Simulation summary

Q: What does DFT-r2SCAN give for K3Sr5Ge4Ta4O24 in P4/mmm?
A: The mass density is 6.73 g/cm3, the energy above the convex hull of competing phases is 62 meV per atom, the crystal binding energy relative to isolated atoms is 5.89 eV atom⁻¹ and the total DOS at the Fermi energy is 0.10 per eV per atom.

Task: estimate the DFT-r2SCAN result for Nd28C2O41 in P-3.
Answer: enthalpy of formation -3.45 eV atom⁻¹

Q: What does HSE06+D3 give for TlBi3In7SbS18 in Pm, monoclinic?
A: The mean atomic volume is 22.6 Å³ per atom.

Q: What does r2SCAN+rVV10 give for ordered In0.3Al0.7Sb in Cm, monoclinic?
A: The mass density is 4.74 g/cm3, the energy above the convex hull of competing phases is 8 meV per atom and the crystal binding energy relative to isolated atoms is 3.32 eV atom⁻¹.

Task: estimate the RPBE result for the (10-116) surface plane of Dy2Mg2NiCuBi4 in R3m, rhombohedral (remark: relaxed again to a volume 13% larger than its try's).
Answer: H adsorption energy (RPBE) -0.32 eV

Task: estimate the r2SCAN+rVV10 result for Hg3BeTe4 in P-43m, cubic.
Answer: mass density 7.46 g/cm3, energy above the convex hull of competing phases 28 meV per atom and crystal binding energy relative to isolated atoms 2.22 eV atom⁻¹

Task: estimate the DFT-r2SCAN result for NaLi2Sc5Co4 in P4/mmm.
Answer: incompressibility 40 GPa

Q: What does r2SCAN+rVV10 give for the (001) surface plane of K8Mg7InOF23 in P4mm, tetragonal?
A: The surface energy is 0.71 J/m2.

Task: estimate the DFT-r2SCAN result for lead selenate (PbSeO4) in I41/a, tetragonal.
Answer: self-trapping energy of the hole polaron 0.25 eV and depth of the in-gap state of the self-trapped hole 1.45 eV

Q: What does DFT-r2SCAN give for Lu2GaSi2 in P4/mbm, tetragonal?
A: The enthalpy of formation is -0.68 eV atom⁻¹.

Task: estimate the DFT-HSE06 result for KBaSiTe3 in C2/m, monoclinic.
Answer: computed minimum direct band gap 2.71 eV and computed Eg (with SOC) 2.59 eV

Task: estimate the DFT-r2SCAN result for V4Mo2C5 in C2/m, monoclinic.
Answer: incompressibility 234 GPa

Task: estimate the r2SCAN+rVV10 result for skutterudite cobalt triarsenide.
Answer: mass density 6.90 g/cm3, energy above the convex hull of competing phases -75 meV per atom and crystal binding energy relative to isolated atoms 3.85 eV atom⁻¹
In the lab, CoAs3 (Im-3) shows a density of 6.82 g/cm³ (skutterudite, 298 K, X-ray density).

Q: What does r2SCAN+rVV10 give for Ba5BiI5 in C2/m, monoclinic?
A: The mass density is 5.03 g/cm3, the energy above the convex hull of competing phases is 26 meV per atom, the crystal binding energy relative to isolated atoms is 3.61 eV atom⁻¹ and the total DOS at the Fermi energy is 0.43 per eV per atom.

Q: What does DFT-r2SCAN give for the (101) surface plane of Ba8SnO6 in I4/mmm, tetragonal?
A: The surface energy is 0.44 J/m2.

Task: estimate the DFT-HSE06 result for Al2SeS2 in Cc, monoclinic.
Answer: computed energy band gap 3.15 eV

Q: What does DFT-r2SCAN give for HfZr2Ga in P4/mmm, tetragonal?
A: The mean atomic volume is 20.3 Å³ per atom.

Task: estimate the DFT-HSE06 result for Pb2HfSnO6 in R3, rhombohedral.
Answer: computed minimum direct band gap 4.15 eV, computed Eg (with SOC) 3.88 eV and mass density 9.60 g/cm3

Q: What does DFT-r2SCAN give for the (120) surface plane of ordered In1.5Al0.5O3 in Pna21, orthorhombic?
A: The surface energy is 1.35 J/m2.

Q: What does DFT-r2SCAN give for Co2Ga4O9 in C2/m, monoclinic?
A: The surface energy weighted by Wulff facet area fractions is 0.92 J/m2, the Wulff area ratio A_{hkl}/A_total for the dominant form is 50 %, the flatness of the equilibrium crystal shape is 1.97, the elongation ratio of the Wulff shape is 1.04, the sphericity of the Wulff shape is 0.76 and the energy of formation of a 5 nm nanocrystal is -1.702 eV atom⁻¹.

Task: estimate the DFT-r2SCAN result for the (010) surface plane of Na2Ni3Ge5 in Ibam, orthorhombic (remark: on (010), O next to Na, H to Ge, Na and Ni).
Answer: r2SCAN activation energy for H2O dissociation from the gas phase 0.34 eV, r2SCAN activation energy for dissociation of adsorbed H2O 0.86 eV and TS energy for H2O bond scission calculated with the r2SCAN meta-GGA 0.34 eV

Task: estimate the DFT-r2SCAN result for Pb2Be8AlTaO14 in Pmc21, orthorhombic.
Answer: mass density 6.63 g/cm3, energy above the convex hull of competing phases 33 meV per atom and crystal binding energy relative to isolated atoms 6.11 eV atom⁻¹

Task: estimate the DFT-r2SCAN result for the (102) surface plane of Bi2CoIrSe2 in P21, monoclinic.
Answer: r2SCAN molecular adsorption energy of H2 -0.15 eV

Q: What does DFT-HSE06 give for Na2Li2ZnTeO6 in Fddd?
A: The computed energy band gap is 3.97 eV.

Task: estimate the a search for surface states (r2SCAN) result for Sr3(BO3)As in P63/mmc (remark: may differ on a face or cut of like energy).
Answer: computed band gap narrowing due to unoccupied surface states 1.32 eV, computed energy by which filled surface states extend into the bandgap 0.30 eV and computed total in-gap energy width of surface states 1.63 eV

Q: What does DFT-r2SCAN give for the (010) surface plane of Cu2NiSi in P21/m, monoclinic (ISPIN = 1)?
A: The surface energy is 1.50 J/m2.

Q: What does DFT-r2SCAN give for a neutral silicon vacancy (VSi) in Lu8Si8O27 in P1, triclinic?
A: The total magnetic moment difference (cell with one vacancy minus perfect cell) is 0.00 μ_B.

Task: estimate the DFT-r2SCAN result for Sm3Fe4Ge13 in Pm-3n (no spin).
Answer: mean atomic volume 17.1 Å³ per atom

Task: estimate the DFT-r2SCAN result for Ag3Mg2O2(AsO4) in Cm.
Answer: enthalpy of formation -1.42 eV atom⁻¹

Task: estimate the DFT-r2SCAN result for Ti16WRu15 in Fm-3m, cubic.
Answer: enthalpy of formation -0.79 eV atom⁻¹

Q: What does DFT-HSE06 give for GaAlO3 in Pna21?
A: The computed minimum direct band gap is 5.46 eV and the computed Eg (with SOC) is 5.45 eV.
Experiment gives GaAlO3 (alloy, R-3c) a band gap of 6.45 eV (film, XPS energy-loss onset).

Task: estimate the DFT-r2SCAN result for CoRh2 in Immm, orthorhombic.
Answer: largest local moment 2.27 μ_B, saturation magnetization 1.14 T, abs((N_↑ − N_↓)/(N_↑ + N_↓)) at EF 15 % and min(E_non-FM) − EFM 19 meV per magnetic atom